Simulation summary

Calculations on Ca3Ga2O6 (I4/mmm) with DFT (r2SCAN) yield a calculated smallest direct gap of 3.138 eV.
Calculations on HfSn2S5Se (Cm) (-1.5% uniaxial strain along [001]) with HSE06+D3(BJ) yield a calculated smallest direct gap of 1.680 eV.
Calculations on B5N4Sb (I-4) with r²SCAN+rVV10 yield a calculated smallest direct gap of 3.309 eV.
Calculations on Al$_{4}$ScCuO$_{8}$ (R3m, #160) with hybrid DFT (HSE06) yield a calculated smallest direct gap of 2.907 eV.
Calculations on Pb4CdSTe4 (R-3m) (-1.6% biaxial strain in the (0001) plane) with GW (G₀W₀@r²SCAN) yield a calculated smallest direct gap of 1.130 eV.
With hybrid DFT (HSE06), we obtain for CsH (cesium hydride) (P6$_{3}$/mmc, #194) a calculated smallest direct gap of 3.080 eV. When CsH (Fm-3m) is measured, the band gap is 4.4 eV (at zero pressure).
Calculations on Ag$_{3}$Cs$_{3}$P$_{2}$ (R-3m, #166) with DD-RSH-CAM yield a calculated smallest direct gap of 2.464 eV.
With DFT (LDA), we obtain for ordered Sc$_{0.25}$Al$_{0.75}$N (P3m1, #156) (-3% biaxial strain parallel to (0001), zero out-of-plane strain) a calculated smallest direct gap of 2.808 eV.
Calculations on In$_{3}$PAsSb (C222, #21) with mBJ yield a calculated smallest direct gap of 0.490 eV.
Calculations on Sc3GaN4 (Pmmm) (+2.4% biaxial strain in the (010) plane, other dimensions held) with PBEsol0 yield a calculated smallest direct gap of 2.201 eV.
Calculations on ordered Sc$_{0.5}$Al$_{0.5}$N (P3m1, #156) (+2% biaxial strain parallel to (11-20), zero out-of-plane strain) with DFT (r2SCAN) yield a calculated smallest direct gap of 3.471 eV.
Calculations on In2Al2PAs3 (P3m1) (+1.2% biaxial strain in the (10-10) plane) with DFT (LDA) yield a calculated smallest direct gap of 0.348 eV.
With DFT (r2SCAN), we obtain for B$_{2}$NP (Pmc2$_{1}$, #26) (ε$_{biax}$ = -1.2% in the (100) plane) a calculated smallest direct gap of 1.095 eV.
With DD-RSH-CAM, we obtain for AlGa$_{2}$N$_{3}$ (P3m1, #156) (uniaxial [0001] strain of +3%) a calculated smallest direct gap of 3.815 eV. Experiment gives AlGa2N3 (alloy, P63mc) a band gap of 4.09 eV (film, photoluminescence peak).
With hybrid DFT (HSE06), we obtain for GaAl2N3 (P3m1) (-1% biaxial strain in the (0001) plane) a calculated smallest direct gap of 4.414 eV. Experiment gives GaAl2N3 (alloy, P63mc) a band gap of 4.87 eV (film, optical transmittance and reflectance).
With HSE12, we obtain for alpha-PbO2-type tin dioxide (Pbcn, #60) (ε$_{biax}$ = +0.8% in the (001) plane) a calculated smallest direct gap of 3.571 eV. In the lab, SnO2 (Pbcn) shows a band gap of 3.74 eV (film, optical transmission).
Calculations on SrCaSn2O6 (Imm2) with hybrid DFT (HSE06) yield a calculated smallest direct gap of 3.805 eV.
Calculations on HgSr$_{2}$Ge (Fm-3m, #225) with hybrid DFT (HSE06) yield a calculated smallest direct gap of 0.431 eV.
Calculations on SiC (P42/mnm) (-3% uniaxial strain along [100], other dimensions held) with DFT (r2SCAN) yield a calculated smallest direct gap of 2.974 eV. As measured, unstrained SiC (3C, F-43m) has a smallest direct gap of 6.0 eV (298 K).
Calculations on Cu$_{2}$MgGeTe$_{4}$ (I-42m, #121) with B1WC yield a calculated smallest direct gap of 0.927 eV.
Calculations on AuInTe2 (P1) (-1.6% biaxial strain in the (001) plane) with hybrid DFT (HSE06) yield a calculated smallest direct gap of 1.824 eV, an energy relative to the unstrained cell of 2.842 meV/atom and a mean in-plane stress, positive in tension of -0.889 GPa.
With SCAN, we obtain for PbPt$_{4}$Ti$_{4}$Si$_{3}$ (I-42m, #121) (in the Ti$_{4}$Pt$_{4}$GeSi$_{3}$ lattice) a calculated smallest direct gap of 1.231 eV.
Calculations on CdNaRbTe$_{2}$ (I-4m2, #119) with DD-r²SCANH yield a calculated smallest direct gap of 2.281 eV.
With GW (G₀W₀@r²SCAN), we obtain for BaNb$_{2}$O$_{6}$ (barium metaniobate) (C2/m, #12) a calculated smallest direct gap of 5.636 eV. When BaNb2O6 (C2221) is measured, the band gap is 3.77 eV (powder, diffuse reflectance).